| Crystal | Space group | Case | Functional | Remark | Result | expt. |
|---|---|---|---|---|---|---|
| AuScSe2 | P3m1, #156 | - | PBEsol+U | without LO-TO splitting | top zone-centre optical mode 244 1/cm | - |
| ferroelectric lithium tantalate | R3c, #161 | +2% [1-100] uniaxial strain | GGA-PBEsol | - | computed minimum vertical band gap 3.651 eV | unstrained LiTaO3 (R3c): smallest direct gap = 4.9 eV (298 K) |
| MgVO3 | Cmcm | - | r²SCAN | - | net magnetic moment μ 0.20 μB/atom | - |
| HfTaNb2Ni4Si8 | I4mm, #107 | AFM, alternating (110) planes | HSEsol | - | net magnetic moment μ 0.00 μB/atom | - |
| BaNa2HfSe4 | I-42m | - | r²SCAN | - | electron effective mass m* 2.42 m_e | - |
| anatase (titanium dioxide) | - | - | GGA-PBEsol | doubtful: two programs disagree under PBEsol | optical reflectivity at a wavelength of 589 nm 22.16 %; extinction coefficient at 193 nm 0.894 | - |
| AuCu2Mg | I-4m2, #119 | - | GGA-PBEsol | - | computed VBM–CBM gap 0.00 eV | - |
| Ge4SSe2Te | R3m, #160 | - | PET-MAD-S 1.6 (machine-learned potential) | - | lowest Γ-point phonon frequency excluding acoustic modes (imaginary reported as negative) 43.97 1/cm | - |
| BaCoZnAl | R3m, #160 | - | GGA-PBEsol | - | density of electronic states g(E) within roughly 0.2 eV on either side of the Fermi level 0.769 states/eV per atom; average Fermi velocity 3.259 10⁵ m/s | - |
| MgTiCdGa | Pmmm | - | DFT-LDA | - | computed VBM–CBM gap 0.00 eV | - |
| TaTi2Si3C6 | P3m1 | - | HSE | - | density of electronic states g(E) within roughly 0.4 eV on either side of the Fermi level 0.189 states/eV per atom | - |
| Ta3V3N10 | Amm2 | +0.5% biaxial strain in the (001) plane | TM | - | direction-averaged hole mass mh (harmonic mean) 0.450 m_e | - |
| WTa3S8 | P-6m2, #187 | - | r²SCAN+rVV10 | - | calculated density 7.053 g/cc; mean nearest-neighbour (NN) spacing 2.454 Å; lattice parameter a 3.288 Å; unit-cell parameter c 24.72 Å; average S-site bond length (3 nearest neighbors) 2.455 Å | - |
| Hg3Ag | Pmm2, #25 | cell parameters taken from Au3Ag | GGA-PBEsol | doubtful | average Fermi velocity 12.53 10⁵ m/s | - |
| TaRuCu3Pt | Cm, #8 | Cm site ordering, fraction of unlike pairs = 33% | r²SCAN | - | atomic volume 13.6 Å³ per atom | - |
| GdCu2 | Imma | +3% biaxial strain in the (001) plane | r²SCAN | - | atomic volume 18.4 Å³ per atom | - |
| Hg3Zn5S6Se2 | P3m1 | +1.6% biaxial strain in the (0001) plane | GGA-PBEsol | - | strain energy per atom 3.497 meV per atom; mean in-plane normal stress in the tension-positive convention 1.651 GPa | - |
| alpha-tungsten monoboride | - | +4.5% [100] uniaxial strain | CHGNet 0.3.0 (machine-learned potential) | - | strain energy per atom 0.740 meV per atom; uniaxial stress (tension positive) 1.429 GPa | - |
| Sc3TaCo4 | P4/mmm, #123 | (001) in-plane biaxial strain of -1% | r²SCAN | - | density of electronic states g(E) within roughly 0.2 eV on either side of the Fermi level 0.773 states/eV per atom; strain energy per atom 2.348 meV per atom; mean in-plane normal stress in the tension-positive convention -2.106 GPa | - |
| GaAl3P2As2 | Cmm2 | - | HSE | - | computed VBM–CBM gap 1.94 eV | - |
| YVO4 | I41/amd | -2% biaxial strain in the (100) plane | GGA-PBEsol | doubtful: two programs disagree under PBEsol | strain energy per atom 11.89 meV per atom | - |
| wurtzite AlP | P63mc | - | DFT-LDA | - | lowest Γ-point phonon frequency excluding acoustic modes (imaginary reported as negative) 99.49 1/cm; mean high-frequency relative permittivity 8.416; directionally averaged long-wavelength refractive index 2.901; birefringence Δn (ne − no) 0.064 | AlP (zincblende, F-43m): electronic permittivity = 7.6 (300 K), refractive index = 3 (at 500 nm) |
| Ag6PNbS8 | P-4m2, #115 | - | SevenNet-l3i5 (machine-learned potential) | - | heat of formation -0.33 eV atom⁻¹ | - |
| TaV4Mo | Cmmm | - | r²SCAN | - | bulk modulus 205 GPa | - |
| molybdenum diarsenide | Cmc2_1, #36 | (001) in-plane biaxial strain of +2% | AM05 | - | density of electronic states g(E) within roughly 0.2 eV on either side of the Fermi level 0.222 states/eV per atom | - |
| LaCo4B | P6/mmm | no spin | r²SCAN | doubtful: it includes the strain energy of another functional's geometry | energy difference ΔE relative to the calculation started from ferromagnetic (FM) order 190.6 meV per Co atom | - |
| SnH3Br | Cmc21 | - | DFT-LDA | - | atomic volume 17.0 Å³ per atom | - |
| TaMoW2Co8 | P3m1, #156 | - | WC | doubtful: it includes the strain energy of another functional's geometry | heat of formation -0.07 eV atom⁻¹ | - |
| C10H4N2S2 | P-1, #2 | - | rVV10 | - | lowest Γ-point phonon frequency excluding acoustic modes (imaginary reported as negative) 61.29 1/cm | - |
| In2GaP2As | Immm, #71 | pressure: 20 GPa | MS2 | - | density of electronic states g(E) within roughly 0.2 eV on either side of the Fermi level 0.411 states/eV per atom | - |
| CuAu-ordered In0.5Ga0.5P | P-4m2, #115 | +2.4% (001) biaxial strain, out-of-plane dimension fixed | mBJ | - | electron effective mass m* 0.14 m_e | In0.5Ga0.5P (alloy, F-43m): electron mass = 0.092 m_e (film, optically detected cyclotron resonance) |
| HfZr2Ag | P4/mmm, #123 | (110) in-plane biaxial strain of +2% | PET-MAD-S 1.6 (machine-learned potential) | - | atomic volume 21.9 Å³ per atom | - |